Computed values

With HSE, we obtain for Sr4Au3Sn in Pmm2 an electronic DOS in a window of about ±0.2 eV centered on the Fermi energy of 0.499 states/eV per atom. With MACE-MPA-0 (machine-learned potential), we obtain for monoclinic Au<sub>2</sub>CoSn<sub>4</sub> in C2/m a bulk modulus B of 74 GPa. Calculations on trigonal Nb<sub>2</sub>Re<sub>2</sub>STe<sub>7</sub> in P3m1 with r2SCAN+rVV10 yield a volumetric mass density of 8.018 g cm⁻³, an average nearest-neighbor distance ⟨d<sub>NN</sub>⟩ of 2.698 Å, a lattice constant a of 3.615 Å, a lattice parameter c of 27.14 Å and a mean distance between the Nb site and its first-shell neighbors of 2.698 Å. With Stillinger-Weber (force field), we obtain for rhombohedral Cd<sub>7</sub>SeTe<sub>7</sub>Zn in R3m (+2% biaxial strain parallel to (0001), zero out-of-plane strain) a strain energy per atom of 8.553 meV per atom and an average in-plane stress (tensile positive) of 2.041 GPa. In experiments on unstrained C3H5N3O8 (Cmc21), the volume is 10.48 Å³/atom (293 K, diffraction). With r2SCAN+rVV10, we obtain for C3H5N3O8 in Cmc21 (-1% biaxial strain in the (001) plane) a V/N of 10 Å³/atom. Calculations on rhombohedral ClCsO<sub>3</sub> in R3m with HSE06@PBE yield a computed VBM–CBM gap of 6.9 eV. Calculations on scheelite-type O<sub>4</sub>PbW with PET-OMat-S (machine-learned potential) yield a Hill-averaged shear modulus G<sub>H</sub> of 22.08 GPa, an E<sub>Hill</sub> of 59.58 GPa, a single-crystal elastic constant C11 of 101.0 GPa, a single-crystal elastic constant C12 of 61.08 GPa, a single-crystal elastic constant C13 of 47.06 GPa and a single-crystal elastic constant C33 of 85.96 GPa. Calculations on hexagonal GeSb<sub>2</sub>Zr<sub>6</sub> in P-62m (P-62m-ordered, unlike-pair fraction 50%) with HSE yield an electronic DOS in a window of about ±0.4 eV centered on the Fermi energy of 0.378 states/eV per atom. With GGA-PBEsol, we obtain for trigonal Cd<sub>6</sub>Se<sub>5</sub>Te in P-3m1 a V/N of 23 Å³/atom. With GGA-PBEsol, we obtain for rhombohedral ordered Mg<sub>0.5</sub>Zn<sub>0.5</sub>S in R3m (remark: without LO-TO splitting) an ω<sub>max</sub>(Γ) of 388 1/cm. Calculations on t-HfO<sub>2</sub> with HSE (remark: doubtful: two programs disagree under PBEsol) yield an average nearest-neighbor distance ⟨d<sub>NN</sub>⟩ of 2.053 Å, a shortest center-to-vertex distance in the O coordination polyhedron of 2.053 Å and a longest center-to-vertex distance in the O coordination polyhedron of 2.053 Å. With vdW-DF2, we obtain for orthorhombic BaGa<sub>2</sub>Se<sub>4</sub> in Cccm ((010) in-plane biaxial strain of +0.75%) a m<sub>e</sub>* of 0.40 m0. Experiment gives InP (F-43m) a volume of 25.41 Å³/atom (diffraction). Calculations on rock-salt InP in Fm-3m with HSE yield a V/N of 21 Å³/atom. With AM05, we obtain for tetragonal Cl<sub>2</sub>Rb in I4/mmm a m<sub>e</sub>* of 1.43 m0. Calculations on AgNaIn2Se4 in I-42m with HSE yield a computed minimum direct band gap of 1.387 eV and a directional harmonic mean hole mass ⟨1/m<sub>h</sub>*⟩⁻¹ of 0.455 m0. With r2SCAN+D3(BJ), we obtain for monoclinic Br<sub>2</sub>GeI in C2/m a directional harmonic mean hole mass ⟨1/m<sub>h</sub>*⟩⁻¹ of 2.169 m0. Calculations on monoclinic C<sub>6</sub>H<sub>8</sub>N<sub>2</sub> in P2<sub>1</sub>/c with G0W0+BSE yield an electron–hole binding energy of the lowest direct excitonic state of 2.580 eV and a n at 589 nm including e–h interaction of 1.721. Calculations on MgAuSb in F-43m with PET-OMAD-S (machine-learned potential) yield a V/N of 22 Å³/atom. With r²SCAN, we obtain for monoclinic Cd<sub>3</sub>Hg<sub>2</sub>Te<sub>6</sub>Zn in Cm a m<sub>e</sub>* of 0.05 m0. Experimentally, unstrained CaF2 (fluorite, Fm-3m) has a band gap of 12.2 eV (low temperature). Calculations on α-CaF<sub>2</sub> ((110) in-plane biaxial strain of -1.5%) with HSE03 yield a computed VBM–CBM gap of 9.1 eV. With GGA-PBEsol, we obtain for tetragonal AgCuF<sub>2</sub>Pb<sub>2</sub>S<sub>2</sub> in P-4m2 (remark: without LO-TO splitting) an ω<sub>max</sub>(Γ) of 276 1/cm. With r2SCAN+rVV10, we obtain for rhombohedral S<sub>6</sub>Sn<sub>5</sub> in R-3m an electronic DOS in a window of about ±0.4 eV centered on the Fermi energy of 0.378 states/eV per atom. With PET-OMat-S (machine-learned potential), we obtain for Nb2Co7 in C2/m (at 10 GPa) a V/N of 11 Å³/atom. Calculations on tetragonal Cr<sub>4</sub>GaZn in P4/nmm with r²SCAN (remark: not the ground state; doubtful) yield a DOS spin polarization near E<sub>F</sub> of -0.61 %, a largest local spin magnetic moment μ<sub>spin</sub> of 2.799 μB, an isotropic Poisson ratio (VRH) of 0.214, a polycrystalline P-wave velocity of 6.062 km s⁻¹, a transverse wave speed c<sub>T</sub> in a polycrystalline solid of 3.658 km s⁻¹ and a θ<sub>D</sub> from elastic constants of 513.8 K. Calculations on hexagonal Co<sub>7</sub>Mo in P-6m2 with PET-OMat-S (machine-learned potential) yield a single-crystal elastic constant C44 of 90.97 GPa, an isotropic Poisson ratio (VRH) of 0.259, a polycrystalline P-wave velocity of 5.763 km s⁻¹, a transverse wave speed c<sub>T</sub> in a polycrystalline solid of 3.288 km s⁻¹ and a θ<sub>D</sub> from elastic constants of 486.9 K. With GGA-PBEsol, we obtain for orthorhombic HfO<sub>8</sub>Sn<sub>3</sub> in Cmmm ((100) in-plane biaxial strain of -1.5%) a longest center-to-vertex distance in the Hf coordination polyhedron of 2.065 Å and an out-of-plane strain ε<sub>⊥</sub> for the (100) orientation of 0.674 %. Calculations on hexagonal CTa in P6<sub>3</sub>/mmc (initially NiAs-type) with LAK yield an electronic DOS in a window of about ±0.2 eV centered on the Fermi energy of 0.343 states/eV per atom, a mean carrier speed at the Fermi energy of 5.419 10⁵ m/s and an energy relative to the rock-salt phase of 333.2 meV per atom. With HSEsol+SOC, we obtain for trigonal CoPd<sub>2</sub>PtSi<sub>5</sub> in P3m1 a computed VBM–CBM gap of 0.0 eV. Calculations on orthorhombic Al<sub>2</sub>CrRu<sub>3</sub> in Cmmm with PBEsol+DMFT yield a largest lasting magnetic moment of any d shell in the paramagnetic regime of 0.772 μB, a maximum instantaneous local moment of a d shell of 2.101 μB and a mass enhancement factor of 1.421. Calculations on cubic As<sub>4</sub>GeS<sub>8</sub> in F-43m (at 4.5 GPa) with r²SCAN yield a lowest photon energy hν with α ≥ 10 μm⁻¹ of 1.862 eV, a R(589 nm) of 40.13 %, a refractive index at 589 nm of 4.255, a k at 589 nm of 0.902, a refractive index at 193 nm of 1.712 and a k at 193 nm of 2.193. With MACE-MPA-0 (machine-learned potential), we obtain for tetragonal Nb<sub>5</sub>Se<sub>4</sub> in I4/m ((110) in-plane biaxial strain of +3%) a strain energy per atom of 19.50 meV per atom and an average in-plane stress (tensile positive) of 5.286 GPa. Calculations on rhombohedral ordered In<sub>0.4</sub>Al<sub>0.6</sub>P in R3m with TPSS yield a m<sub>e</sub>* of 0.35 m0.